VTaCN (space group P31m) by LAK -> enthalpy of formation -0.66 eV per atom
Lu4C3 (space group I-43d) by PBEsol -> enthalpy of formation -0.40 eV per atom
Ti2AlRh (space group P4/mmm) by HSE06 -> enthalpy of formation -0.64 eV per atom
lautite (CuAsS) (space group Pnma) by r2SCAN+D4 (remark: doubtful: it includes the strain energy of another functional's geometry) -> enthalpy of formation -0.27 eV per atom; vs lab value: formation enthalpy -64.3 kJ/mol (at 298 K, by electromotive force measurements)
ScRu3B2 (space group P6/mmm) by HSE06 -> enthalpy of formation -0.57 eV per atom
Li2LuBiTe4 (space group P2/m) by rMS-RPBEl -> enthalpy of formation -0.89 eV per atom
SrTl (space group Pm-3m) by r2SCAN -> enthalpy of formation -0.52 eV per atom
BaGa2SeSTe2 (space group Ama2) by r2SCAN -> enthalpy of formation -1.12 eV per atom
LiSbSe2 (space group R-3m) by GAM -> enthalpy of formation -0.43 eV per atom
Pb3SSe2 (space group C2/c) by PBEsol -> enthalpy of formation -0.54 eV per atom
RbKSb2S4 (space group C2) by MS2 (remark: doubtful: it includes the strain energy of another functional's geometry) -> enthalpy of formation -0.79 eV per atom
AuGaTe2 (space group P1) by HSE06+D3(BJ) -> enthalpy of formation -0.17 eV per atom
TiGeO4 (space group C2/m) by TM (remark: doubtful: it includes the strain energy of another functional's geometry) -> enthalpy of formation -2.40 eV per atom
ScPdSn (space group P63mc) by LAK (remark: doubtful: it includes the strain energy of another functional's geometry) -> enthalpy of formation -0.69 eV per atom
Al5Si (space group Cmmm) by OFR2 -> enthalpy of formation 0.09 eV per atom
SrCuAgPbSSe3 (space group P1) by MACE-MPA-0 (machine-learned potential) -> enthalpy of formation -0.60 eV per atom
HfTiMoZn (space group P4mm) by HSE06 -> enthalpy of formation -0.16 eV per atom
ZnSbInS4 (space group Imma) by PBEsol -> enthalpy of formation -0.49 eV per atom
Sb2InGaS6 (space group R3) by PET-OMat-S (machine-learned potential) -> enthalpy of formation -0.34 eV per atom
Mo3Rh2Co (space group P-6m2) by MACE-MPA-0 (machine-learned potential) -> enthalpy of formation 0.01 eV per atom
MoVSe2Te2 (space group P3m1) by PET-OMat-S (machine-learned potential) (remark: doubtful: it includes the strain energy of another functional's geometry) -> enthalpy of formation -0.47 eV per atom
Cs2Na3H5 (space group C2/m) by r2SCAN -> enthalpy of formation -0.24 eV per atom
PdPb2 (space group I4/mcm) by HSE06 -> enthalpy of formation -0.31 eV per atom
Cd4SnS5 (space group I4/mmm) by MS1 -> enthalpy of formation -0.45 eV per atom
Sr2Rh (space group Fm-3m) by RPA@PBEsol (remark: doubtful: it includes the strain energy of another functional's geometry) -> enthalpy of formation -0.06 eV per atom
SrCuSi (space group P6_3/mmc) by LDA -> enthalpy of formation -0.37 eV per atom
TiWRu4Al2 (space group P4/mmm) by PBEsol -> enthalpy of formation -0.64 eV per atom
Ru3NiAl4 (space group Pmmm) by r2SCAN -> enthalpy of formation -0.76 eV per atom
ErMnFe4 (space group F-43m) by PBEsol -> enthalpy of formation 0.10 eV per atom
HfTiMo6 (space group Cmmm) by HSE06 -> enthalpy of formation 0.00 eV per atom
SrTaP2O8 (space group C2/m) by rVV10 (remark: doubtful: it includes the strain energy of another functional's geometry) -> enthalpy of formation -2.67 eV per atom
K2AcLaSe4 (space group P2/m) by PBEsol -> enthalpy of formation -1.79 eV per atom